Simulation summary

ordered Sn0.125Ge0.875Se (Cm) was studied in r2SCAN+rVV10, where its lattice parameter a equals 9.089 Å, its lattice parameter b equals 7.682 Å and its c lattice constant equals 11.04 Å.
PbSnSSe (R3m) was studied in DFT (PBEsol), where its Hill shear modulus equals 32.33 GPa, its E_VRH equals 81.70 GPa, its single-crystal elastic constant C11 equals 98.24 GPa, its single-crystal elastic constant C12 equals 29.40 GPa, its single-crystal elastic constant C13 equals 45.00 GPa and its single-crystal elastic constant C33 equals 83.28 GPa.
Lead replacing aluminum (site 2 of 2) in Al2GaP3 (P3m1) (sublattice concentration 1/8) was studied in DFT (PBE), where its energy of substitution equals 2.6 eV.
Within r2SCAN meta-GGA, a neutral Si vacancy (site 2 of 3) in TaSi3C4 (P3m1) (32-atom cell, from the pure elements) (remark: doubtful: it includes the strain energy of another functional's geometry) is found to have a defect formation enthalpy ΔH_f of 5.2 eV.
Within r2SCAN meta-GGA, Ta3V3B4 (P2/m) is found to have a lattice parameter a of 5.941 Å, a lattice parameter b of 3.173 Å and a c lattice constant of 5.982 Å.
Within r2SCAN meta-GGA, a neutral missing aluminum atom in HfAl (P4/mmm) (32-atom simulation cell) is found to have a mean density of states in a window of roughly ±0.4 eV centred on E_F of 0.671 states/eV per atom.
D0a TaNi3 was studied in SevenNet-0 (machine-learned potential), where its average volume per atom equals 12 Å^3/atom. As measured, TaNi3 (Pmmn) has a volume of 12.22 Å³/atom (diffraction).
The (001) surface of MgZr2O5 (Cmcm) (10.4 Å film) was studied in HSE06@PBE, where its computed band gap equals 5.3 eV.
The (11-20) surface of CoAgCu2 (P-6m2) (7.8 Å film) was studied in vdW-DF-C09, where its computed band gap equals 0.0 eV.
Within DFT (PBEsol), Cs3BrI2 (Cmmm) is found to have a lattice parameter a of 6.295 Å, a lattice parameter b of 18.72 Å, a c lattice constant of 4.431 Å, a density of 4.657 g/cc, a mean NN distance of 3.779 Å and a shortest interatomic distance d_min of 3.723 Å.
Within r2SCAN meta-GGA, a neutral B vacancy in MnB2 (P6/mmm) (24-atom cell) (remark: not the ground state) is found to have a mean density of states in a window of roughly ±0.4 eV centred on E_F of 0.332 states/eV per atom, a degree of spin polarisation around E_F of 1.01 %, a M_tot per cell of 18.39 μB and a maximum atom-resolved spin moment of 2.465 μB.
The (001) surface plane of ordered Ge0.5Si0.5O2 (P-42_1m) (16.7 Å thin film) was studied in PET-OMat-S (machine-learned potential), where its γ_surf equals 2.3 J/m².
A neutral antimony self-interstitial in Sb2Se2Te (R3m) (biaxially strained by +2% in the (0001) plane, supercell of 35 atoms, pure-element chemical potentials) was studied in DFT-LDA (remark: doubtful: it includes the strain energy of another functional's geometry), where its defect formation enthalpy ΔH_f equals 1.9 eV.
Within HSE06@PBE, the (110) surface plane of stishovite (SiO2) (5.9 Å thin film) is found to have a computed minimum direct energy gap of 6.155 eV. In experiments on bulk SiO2 (P42/mnm), the optical gap is 8.75 eV (single crystal, 290 K, optical absorption threshold).
The (001) surface of PbCl2-type ThS2 (Pnma) (12.8 Å film) was studied in PBE0, where its computed band gap equals 3.1 eV.
Within DFT (PBEsol), scheelite-type LuVO4 (I41/a) is found to have a heat of formation of -3.0 eV/atom.